Calculated properties

compound, symmetry, case, method, remark, result, expt.
Ru7Zr4Ge6, "Im-3m, #229", "point defect Pb_Ge, substituted fraction x = 1/12", r2SCAN meta-GGA, -, lattice constant a 8.186 Å; mean distance from the doped site to its 5 nearest neighbours 2.730 Å; change in volume per atom 1.802 %, -
MoSi2-type AlAu2, -, "point defect Ga_Al, substituted fraction x = 1/16", r2SCAN meta-GGA, -, lattice constant a 3.340 Å; lattice constant c 8.830 Å; mean distance from the doped site to its 14 nearest neighbours 2.968 Å; change in volume per atom 0.243 %, -
PdPt2Ge, "Fmmm, #69", "point defect Sn_Ge, substituted fraction x = 1/8", r2SCAN meta-GGA, -, lattice constant a 7.726 Å; lattice constant b 7.838 Å; lattice constant c 8.070 Å; mean distance from the doped site to its 12 nearest neighbours 2.842 Å; change in volume per atom 1.156 %, -
FeSi-type ruthenium monosilicide, "P2_13, #198", "point defect Mo_Si, substituted fraction x = 1/16", r2SCAN meta-GGA, -, lattice constant a 4.718 Å; mean distance from the doped site to its 13 nearest neighbours 2.716 Å; change in volume per atom 0.817 %, -
zirconium orthogermanate (ZrGeO4), "I4_1/a, #88", "point defect Co_Zr, doped with 25% cobalt", HSE06 hybrid DFT, -, lattice constant a 4.816 Å; lattice constant c 10.51 Å; mean distance from the doped site to its 8 nearest neighbours 2.142 Å; change in volume per atom -2.249 %, -
LaPtO4, P-1, -, r2SCAN meta-GGA, -, lattice constant a 4.001 Å; lattice constant b 4.146 Å; lattice constant c 5.994 Å; density 7.644 g/cm³; mean distance to the nearest neighbour 1.861 Å; mean distance from La to its 8 nearest neighbours 2.583 Å, -
FeRuCaSi2, "I-4m2, #119", "point defect Cu_Fe, substituted fraction x = 1/5", r2SCAN meta-GGA, -, lattice constant a 4.048 Å; lattice constant c 9.828 Å; mean distance from the doped site to its 4 nearest neighbours 2.451 Å; change in volume per atom 0.243 %, -
PtSeTe, C2/m, "Ga substituting for Pt (next to 6 Se), 1 in 12", r2SCAN+D3(BJ), -, lattice constant a 12.60 Å; lattice constant b 3.879 Å; lattice constant c 12.43 Å; mean distance from the doped site to its 6 nearest neighbours 2.602 Å; change in volume per atom 0.262 %, -
Mg2FeO4, I41/amd, "Mn substituting for Mg, 1 in 8", DFT (PBEsol), -, lattice constant a 5.878 Å; lattice constant c 8.310 Å; mean distance from the doped site to its 6 nearest neighbours 1.916 Å; change in volume per atom 0.052 %, -
RbKCs2Te6, "Cm, #8", -, HSE06 hybrid DFT, -, lattice constant a 11.79 Å; lattice constant b 8.720 Å; lattice constant c 8.576 Å; density 4.354 g/cm³; mean distance to the nearest neighbour 3.173 Å; β of the conventional cell 90.05 °, -
Ti2NbSr3O9, "P-3m1, #164", "point defect Cl_O (next to 2 Ti), substituted fraction x = 1/27", r2SCAN meta-GGA, -, lattice constant a 5.631 Å; lattice constant c 6.907 Å; mean distance from the doped site to its 2 nearest neighbours 2.362 Å; change in volume per atom 2.902 %, -
Sn5La8P, "I-4, #82", "point defect Pb_Sn (site 1 of 2), substituted fraction x = 1/10", r2SCAN meta-GGA, -, lattice constant a 9.694 Å; lattice constant c 9.779 Å; mean distance from the doped site to its 8 nearest neighbours 3.417 Å; change in volume per atom 0.209 %, -
H2CuFe2As2O10, "P-1, #2", -, r2SCAN meta-GGA, not the ground state, lattice constant a 5.144 Å; lattice constant b 5.285 Å; lattice constant c 7.551 Å, -
BiCu3Se4, "Pmn2_1, #31", "point defect Cd_Cu (site 1 of 2), substituted fraction x = 1/12", r2SCAN meta-GGA, -, lattice constant a 8.079 Å; lattice constant b 6.975 Å; lattice constant c 6.789 Å; mean distance from the doped site to its 4 nearest neighbours 2.641 Å; change in volume per atom 2.481 %, -
SnSb2Te4, "R-3m, #166", -, r2SCAN+rVV10, -, lattice constant a 4.332 Å; lattice constant c 42.13 Å, "a = 4.296, c = 41.542 Å (powder X-ray diffraction at room temperature)"
Y2Sb, -, "(001) film, about 8 Å thick", DFT (PBEsol), -, lattice constant a 4.414 Å; mean distance to the nearest neighbour 3.134 Å; height between the outermost atoms 5.507 Å, -